Calculated properties

| Compound | Symmetry | System | Functional | Volume [Å³ per atom] | experiment |
|---|---|---|---|---|---|
| MgZnO2 | P-4m2 | 1 + 1 superlattice | rigid-ion Morse (force field) | 11.9 | - |
| BaSrTi₂O₆ (BST50) | P4mm | 2:2 superlattice | PBE | 12.9 | - |
| Cs₂CdPbF₆ | Fm3̄m | 1:1 superlattice | PET-MAD-S 1.6 (machine-learned potential) | 20.0 | - |
| ZnGeAsP | I2₁2₁2₁ | 1:1 superlattice | PBE | 21.9 | - |
| Ca₂TeSe | P4/nmm | 2:2 superlattice | PET-MAD-S 1.6 (machine-learned potential) | 29.4 | - |
| CdZnSeS | R3m | - | PBEsol | 23.5 | - |
| Hg4S3Se | Amm2 | - | Stillinger-Weber (force field) | 25.8 | - |
| HfZrTi2Si2Ge2 | Pm | 1 + 1 superlattice | PBE | 16.9 | - |
| La2BiO2 | I4/mmm | - | PBEsol | 22.8 | - |
| YInOSe | Pmm2 | - | PBE | 28.6 | - |
| cubic strontium stannate | Pm3̄m | - | rigid-ion Morse (force field) | 13.5 | SrSnO3 (Pnma): volume 13.07 Å³/atom (diffraction) |
| CoPtNi₄Cu₂ | P3m1 | 2:2 superlattice | PET-OMat-S (machine-learned potential) | 11.9 | - |
| HfZr3C2N2 | Pmm2 | 2 + 2 superlattice | r²SCAN | 12.4 | - |
| HfTiSiGe | Pmmm | 1:1 superlattice | PET-MAD-S 1.6 (machine-learned potential) | 16.6 | - |
| 2H-tungsten diselenide | - | - | PBE+D3(BJ) | 19.8 | volume 20.15 Å³/atom (diffraction) |
| VGeO₄ | Cmmm | 1:1 superlattice | SevenNet-0 (machine-learned potential) | 10.1 | - |
| Hf₄H₇O | P4̄3m | - | PBE | 9.2 | - |
| TaNbCN | Pmm2 | 4:4 superlattice | MACE-MPA-0 (machine-learned potential) | 11.3 | - |
| BaAgBi | P6₃/mmc | - | PET-MAD-S 1.6 (machine-learned potential) | 33.4 | volume 32.17 Å³/atom (293 K, diffraction) |
| HfZrCN | P3m1 | 3:3 superlattice | PBE | 12.4 | - |
| PdRuFe4 | Cmmm | 1 + 1 superlattice | PBE | 13.0 | - |
| rock-salt cadmium telluride | - | - | PBE | 28.8 | CdTe (F-43m): volume 34.01 Å³/atom (diffraction) |
| CaPbCl₄ | R3̄m | 2:2 superlattice | SevenNet-l3i5 (machine-learned potential) | 27.6 | - |
| Al2SbAs | Pmc21 | 1 + 1 superlattice | PBE | 26.7 | - |